First-principles data

compound & space group & case & functional & result & expt. \\
\hline
Cu2InAlSe4 & I-42m & (100) surface, 8.5 Å film & HSE12 & computed E$_g$^dir 1.444 eV & - \\
GeO$_8$Ti$_2$Zr & Cmm2, No. 35 & - & r2SCAN meta-GGA & computed E$_g$^dir 2.080 eV & - \\
Cs$_2$H$_6$Si & Fm$\bar{3}$m, No. 225 & - & HSE06 hybrid DFT & computed E$_g$^dir 3.771 eV; hole effective mass (harmonic mean over directions) 1.961 m0 & - \\
(110) Pb$_2$S$_3$Se$_3$Sn$_4$ surface & P2/m, No. 10 & 3.6 Å film & r2SCAN+rVV10 & computed E$_g$^dir 0.725 eV & - \\
In5GaSe3S3 & Cm & - & r2SCAN+D3(BJ)-ATM & computed E$_g$^dir 1.077 eV & - \\
Hf$_2$SSe$_3$ & P2/m, No. 10 & - & MS-PBEl & computed E$_g$^dir 0.863 eV & Hf2SSe3 (alloy, P-3m1): band gap = 1.35 eV (300 K, optical absorption edge) \\
Cl$_4$CsCu$_2$Tl & I222, No. 23 & - & SG4 & computed E$_g$^dir 2.885 eV & - \\
Sr2AuN & P21/m & (110) surface, 8.9 Å film & HISS & computed E$_g$^dir 0.587 eV & - \\
Mg2CdZn2Se5 & Imm2 & (100) surface, 4.1 Å film & N12 & computed E$_g$^dir 2.672 eV & - \\
(11$\bar{2}$0) CuOSSc surface & R$\bar{3}$m, No. 166 & 7.2 Å film & HSE06 hybrid DFT & computed E$_g$^dir 2.265 eV & - \\
BaAu2SnS4 & I222 & (010) surface, 7.7 Å film & HISS & computed E$_g$^dir 3.291 eV & - \\
(010) CdSeTeZn surface & Cc, No. 9 & 17.2 Å film & GGA-PBEsol & computed E$_g$^dir 1.217 eV & - \\